Calculated properties

LiCo2GaO4 (C2/m), at 8 GPa | PET-OMAD-S (machine-learned potential) | atomic volume: 9 Å^3/atom
MgO2 (R-3m) | PBE | atomic volume: 10 Å^3/atom
CuInO (Cmme) | PBE | atomic volume: 19 Å^3/atom
layered perovskite MnK2F4 | PBEsol | atomic volume: 16 Å^3/atom
Hg4CdTe5 (I-4m2) | PBEsol | atomic volume: 35 Å^3/atom
CuCs3O (P63/mmc), +0.5% uniaxial strain parallel to [1-100] | PBE+D3(BJ) | atomic volume: 37 Å^3/atom
LuGaSn (Imma) | PBE | atomic volume: 23 Å^3/atom
MnAl2O4 spinel (Fd-3m) | PBEsol (remark: not the ground state) | atomic volume: 10 Å^3/atom
Ti2GeSi3 (C222), +1.2% uniaxial strain parallel to [001] | PBE | atomic volume: 15 Å^3/atom
Hf2LaNaO6 (I-42m) | SevenNet-0 (machine-learned potential) | atomic volume: 13 Å^3/atom
Zr2HfS6 (P-3m1), -4.5% (0001) biaxial strain | PET-OMat-S+D3(BJ) (machine-learned potential) | atomic volume: 19 Å^3/atom
wurtzite HgTe (P63mc) | Stillinger-Weber (force field) | atomic volume: 34 Å^3/atom [measured: HgTe (F-43m): volume = 33.85 Å³/atom (diffraction)]
HfMoC2 (R-3m) | SevenNet-l3i5 (machine-learned potential) | atomic volume: 11 Å^3/atom
Fe3B (Cmcm) | PET-OMat-S (machine-learned potential) | atomic volume: 10 Å^3/atom
Sc2O3 (C2/m), under an applied pressure of 4 GPa | PET-MAD-S 1.6 (machine-learned potential) | atomic volume: 12 Å^3/atom [measured: Sc2O3 (Ia-3) at ambient pressure: volume = 11.89 Å³/atom (296 K, diffraction)]
Pd4Se3S5 (R3), +1.6% biaxial strain in the (0001) plane | r²SCAN | atomic volume: 19 Å^3/atom
Mo2SeTe3 (P3m1) | rev-vdW-DF2 | atomic volume: 24 Å^3/atom
ilmenite-type ZnSiO3 (R-3) | PBE+rVV10L | atomic volume: 9 Å^3/atom [measured: ZnSiO3 (C2/c): volume = 11.05 Å³/atom (diffraction)]
ScInGa4Al2N8 (I-4m2) | PBE | atomic volume: 12 Å^3/atom
Sn3VS8 (P2/m), -1.5% uniaxial strain parallel to [100] | PBE+D3(BJ) | atomic volume: 21 Å^3/atom
Ga2Zn3Ag3 (Pmm2) | PET-OMat-S (machine-learned potential) | atomic volume: 17 Å^3/atom
CoMgO2 (Pmmm), -2% (100) biaxial strain | rigid-ion Morse (force field) | atomic volume: 9 Å^3/atom
Nb4Fe2K2O13 (C2/m) | PBE+U | atomic volume: 15 Å^3/atom
VHfO4 (P-4m2) | PBEsol | atomic volume: 10 Å^3/atom
Cd3SeTe2 (P3m1) | r²SCAN | atomic volume: 33 Å^3/atom
t-Te, -1.5% (10-10) biaxial strain | LDA | atomic volume: 31 Å^3/atom [measured: unstrained Te (P3121): volume = 33.99 Å³/atom (diffraction)]
Zn3MgO4 (P3m1) | PBE | atomic volume: 12 Å^3/atom
WO3 (P-421m) | revPBE | atomic volume: 14 Å^3/atom [measured: WO3 (P21/c): volume = 13.24 Å³/atom (diffraction)]
Zn5Ga (R32) | PET-OMat-S (machine-learned potential) | atomic volume: 16 Å^3/atom
ZrHfCN (P3m1), +1.2% uniaxial strain parallel to [1-100] | PET-OMat-S (machine-learned potential) | atomic volume: 12 Å^3/atom
ReSnS4 (P-6m2) | rVV10 | atomic volume: 21 Å^3/atom
YCs2AsSe (P-6m2), +1% (0001) biaxial strain | LDA | atomic volume: 40 Å^3/atom